AgBi$_{2}$IrO$_{8}$ (Cmmm, orthorhombic) | r²SCAN | C$_{11}$ 285 GPa | C$_{12}$ 11.9 GPa | C$_{13}$ 131 GPa | C$_{22}$ 241 GPa | C$_{23}$ 61.8 GPa | C$_{33}$ 286 GPa
AgO$_{3}$Ra$_{2}$ (Immm, orthorhombic) | r²SCAN | mean net atomic charge of Ag from Bader analysis 0.71 e | mean net atomic charge of Ra from Bader analysis 1.56 e | mean net atomic charge of O from Bader analysis -1.28 e
K$_{3}$S$_{6}$Sr$_{2}$U (C2/m, monoclinic) | r²SCAN+rVV10 | average atomic basin volume of potassium from Bader analysis 21.5 Å3 | average atomic basin volume of strontium from Bader analysis 18.9 Å3 | average atomic basin volume of uranium from Bader analysis 18.6 Å3 | average atomic basin volume of sulfur from Bader analysis 35.3 Å3
Bi$_{2}$FeO$_{6}$Ti (C2/c, monoclinic) | r²SCAN+U | effective mass of electrons 0.75 m_e
F$_{5}$InNa$_{2}$ (Cmcm, orthorhombic) | r²SCAN | ΔH$_{f}$ -2.90 eV per atom
C$_{12}$H$_{23}$NO$_{6}$ (P1, triclinic) | r²SCAN+rVV10 | pressure coefficient of the band gap dE_g/dP -55.6 meV/GPa | calculated dE_g/d ln V 0.68 eV | calculated volume deformation potential of the minimum direct band gap 0.46 eV | bulk modulus of elasticity 12.2 GPa
Ba$_{2}$In$_{3}$Sn$_{4}$Zn (P-4m2, tetragonal) | r²SCAN | modulus of rigidity 14.4 GPa | elastic modulus 38.8 GPa | Poisson's ratio ν 0.35 | crystal density 6.35 g/cm^3 | bulk modulus of elasticity 42.6 GPa | universal anisotropy factor A$_{U}$ 1.7
Ba$_{3}$InSr$_{12}$ (P4/mmm, tetragonal) | r²SCAN | ΔH$_{f}$ -0.05 eV per atom
silicon diselenide (SiSe$_{2}$) (I4/mcm, tetragonal) | GW (G₀W₀@r²SCAN) | calculated minimum direct energy gap 3.40 eV | QP renormalization factor Z$_{VBM}$ 0.78 | QP weight at the CBM 0.80 | calculated band-gap energy (incl. SOC) 3.40 eV | calculated SOC-corrected minimum direct gap 3.40 eV [experimental value: SiSe2 (phase not stated): band gap = 2.4 eV]
cobalt orthogermanate (Co$_{2}$GeO$_{4}$) (R-3m, rhombohedral) | GW (G₀W₀@r²SCAN) | calculated minimum direct energy gap 2.18 eV | calculated band-gap energy (incl. SOC) 2.18 eV | QP renormalization factor Z$_{VBM}$ 0.63 | QP weight at the CBM 0.65 [experimental value: Co2GeO4 (Fd-3m): optical gap = 3.16 eV (at an unstated temperature, by diffuse reflectance spectroscopy), band gap = 3.16 eV (diffuse reflectance)]
AuLaO$_{2}$ (P6$_{3}$/mmc, hexagonal) | r²SCAN shifted to the HSE06 gap | lowest photon energy with direct absorption coefficient α$_{dir}$ ≥ 1 μm⁻¹ 3.94 eV | calculated absorption threshold measured from the band-gap energy 0.20 eV | lowest photon energy with direct absorption coefficient α$_{dir}$ ≥ 10 μm⁻¹ 4.23 eV | 589 nm absorption coefficient due to k-conserving transitions 0.00 per μm | theoretical maximum power conversion efficiency of a 0.5 μm thick solar cell from direct absorption 0.1 %
LiBa3Os2O9 (P63/mmc) | r²SCAN | net magnetization 0.17 T | spin polarisation at the Fermi level 100 %